hexagonal GaP | MS2 | volume per atom 21 Å³ per atom; vs measured: GaP (F-43m): volume 20.24 Å³/atom (diffraction)
tetragonal ordered Ba$_{0.5}$Ca$_{0.5}$Pd$_2$Sb$_2$ (I4/mmm) | r²SCAN | volume per atom 24 Å³ per atom
hexagonal ordered AlSe$_{0.5}$S$_{0.5}$ (P$\bar{6}$m2), -3.6% isotropic strain within the (0001) plane | PBE+D3(BJ) | volume per atom 22 Å³ per atom
trigonal Cu$_3$VTi$_2$ (P3m1), under an applied pressure of 15 GPa | GGA-PBEsol | volume per atom 12 Å³ per atom